First-principles data

MoCr2Ti3N6 (P-6, no. 174); DFT-PBEsol; volume: 9.6 Å³/atom
SiGe (R3m), neutral Ge interstitial, 32-atom cell, Ge-rich; DFT-PBE (remark: doubtful); formation energy: 3.33 eV
SnZrHfSe6 (P3m1, no. 156), Se-site As (As(Se)) (site 1 of 6), 1 in 24; DFT-HSE06; largest spin moment on one atom: 0.244 μB
Au2Li (P-3m1, no. 164), neutral Li self-interstitial (Li(i)), under +1.2% of biaxial strain in the (0001) plane ({111} on the underlying cubic axes), 27-atom cell, Li-rich; PET-OMAD-S (machine-learned potential); formation energy: 0.91 eV
Ge3N4 (I-43d), O substituting for N, 1 in 16; MACE-MPA-0 (machine-learned potential); substitution energy: -1.95 eV
Ta2ScLuO8 (Cm, no. 8); HSEsol; theoretical band gap: 5.16 eV
W2MoSi6 (C222), (001) surface, 6.6 Å film; DFT-PBEsol; mean distance to the nearest neighbour: 2.520 Å; distance between the film's outermost nuclei: 4.509 Å; shortest distance between two atoms: 2.438 Å
rutile-type SiO2; HSEsol; theoretical band gap: 7.23 eV [lab value: optical gap = 8.75 eV (single crystal, 290 K, optical absorption threshold)]
SnSiO4 (P2); DFT-PBEsol; lattice constant a: 5.744 Å; lattice constant b: 5.271 Å; lattice constant c: 8.400 Å; β of the conventional cell: 98.09 °
SnSi4C5 (P3m1), neutral C vacancy (site 4 of 5), 30-atom cell; DFT-PBE; mean outward shift of the defect site's first shell of neighbours: 0.058 Å; largest shift of a host atom: 0.192 Å
ZnCd3O4 (Pm-3m); MACE-MPA-0 (machine-learned potential); shear modulus (Hill average): 47.41 GPa; Young's modulus (Hill average): 126.9 GPa; Poisson's ratio (Hill average): 0.339; longitudinal speed of sound in a polycrystal: 5.078 km/s; transverse speed of sound in a polycrystal: 2.508 km/s; elastic Debye temperature: 357.9 K
ε-GaTe (P-6m2), sheet, 3 layers; r2SCAN+rVV10; ionization potential: 4.88 eV [lab value: GaTe (C2/m): ionisation energy = 4.95 eV]
Bi2Ca (010) surface (Cmcm, no. 63), 8.4 Å film; DFT-PBEsol; mean distance to the nearest neighbour: 3.250 Å; distance between the film's outermost nuclei: 5.819 Å; shortest distance between two atoms: 3.243 Å
NbSTe (R3m); SevenNet-l3i5 (machine-learned potential) (remark: doubtful: it includes the strain energy of another functional's geometry); formation energy: -0.70 eV/atom
Cd2SSe (11-20) surface (R3m, no. 160), 8.6 Å film; DFT-PBEsol; theoretical band gap: 1.46 eV
ZnMgO2 (100) surface (Pmn2_1, no. 31), 4.9 Å film; HSE06@PBE; electron affinity: 3.15 eV